Simulation summary

rev-vdW-DF2 gives LuRhF6 (space group R-3) an E_form of -2.78 eV per atom. r2SCAN+D3(BJ) predicts that Ba2Ag2S2Se (space group C2/m) (remark: doubtful: it includes the strain energy of another functional's geometry) has an E_form of -1.42 eV per atom. hybrid DFT (HSE06) gives MgCeSn (space group I4/mmm) (remark: doubtful) an E_form of -0.95 eV per atom. DFT (r2SCAN) predicts that Co4As2P2SeS3 (space group P1) has an E_form of -0.51 eV per atom. DFT (r2SCAN) gives ordered Hf0.75Zr0.25N (space group P4/mmm) an E_form of -1.90 eV per atom. r2SCAN+D4 predicts that ordered CsAuZnTe1.5Se0.5 (space group Cm) has an E_form of -0.72 eV per atom. AM05 predicts that Ga2Al5P7 (space group R3m) (remark: doubtful: it includes the strain energy of another functional's geometry) has an E_form of -0.50 eV per atom. DFT (r2SCAN) gives Ti2N (space group R-3m) an E_form of -1.40 eV per atom. Experimentally, Ti2N (P42/mnm) has a formation enthalpy of -397.4 kJ/mol (handbook value quoted as experimental). DFT (PBEsol) gives AgAlSiSe4 (space group I-4) an E_form of -0.51 eV per atom. MS-PBEl gives SrAg2Al (space group R-3m) (remark: doubtful: it includes the strain energy of another functional's geometry) an E_form of -0.30 eV per atom. rev-vdW-DF2 gives Al5As3Sb2 (space group R3m) (remark: doubtful: it includes the strain energy of another functional's geometry) an E_form of -0.33 eV per atom. RPA@r2SCAN predicts that AsSeCl (space group P3m1) (remark: doubtful: it includes the strain energy of another functional's geometry) has an E_form of -0.38 eV per atom. rVV10 gives beta-V2O5 an E_form of -2.44 eV per atom. Experimentally, V2O5 (Pmmn) has a formation enthalpy of -1556 kJ/mol (298 K). BEEF-vdW gives SrMg2Bi2 (space group P-3m1) an E_form of -0.57 eV per atom. HSE06+D3(BJ) gives NbSn2S6 (space group R-3) an E_form of -0.73 eV per atom. SCAN gives TaCuGaAl (space group Pmmm) (remark: doubtful: it includes the strain energy of another functional's geometry) an E_form of -0.28 eV per atom. DFT (r2SCAN) predicts that Rb2PoCl6 (space group I4/m) has an E_form of -1.58 eV per atom. SevenNet-0 (machine-learned potential) gives Ca2LaTaO6 (space group C2/m) an E_form of -3.13 eV per atom. rev-vdW-DF2 gives Cs2AuGaH6 (space group Cm) (remark: doubtful: it includes the strain energy of another functional's geometry) an E_form of -0.22 eV per atom. DFT (LDA) gives HgGeSb2 (space group R-3m) an E_form of 0.09 eV per atom. r2SCAN+rVV10 gives rhombohedral Ni3C an E_form of 0.05 eV per atom. As measured, Ni3C (hexagonal, R-3c) has a formation enthalpy of 36 kJ/mol, or 0.0933 eV/atom (298 K). SCAN predicts that Ti2NbCoIr2Al6 (space group Amm2) (remark: doubtful: it includes the strain energy of another functional's geometry) has an E_form of -0.74 eV per atom. DFT (LDA) gives FeNiSi8 (space group Cmmm) (remark: doubtful: it includes the strain energy of another functional's geometry) an E_form of -0.25 eV per atom. RPA@r2SCAN gives TiSi4C5 (space group P3m1) an E_form of -0.23 eV per atom. WC predicts that Sr2PtAl (space group R3m) has an E_form of -0.66 eV per atom. DFT (PBEsol) gives Ti3Ir2ZnGa2Al (space group Amm2) an E_form of -0.63 eV per atom. DFT (LDA) gives AlSeI (space group C2/m) (remark: doubtful: it includes the strain energy of another functional's geometry) an E_form of -0.88 eV per atom. DFT (r2SCAN) gives Cd2HgSSe2 (space group P1) an E_form of -0.60 eV per atom. DFT (PBEsol) gives Ba3In2As4 (space group C2/m) an E_form of -0.85 eV per atom. r2SCAN+rVV10 predicts that RuCo4Al5 (space group P4/mmm) has an E_form of -0.56 eV per atom. MACE-MPA-0 (machine-learned potential) gives TaTiSi (space group I4/mmm) an E_form of -0.58 eV per atom. hybrid DFT (HSE06) gives TiW3CN3 (space group P-6m2) (remark: doubtful: it includes the strain energy of another functional's geometry) an E_form of -0.69 eV per atom.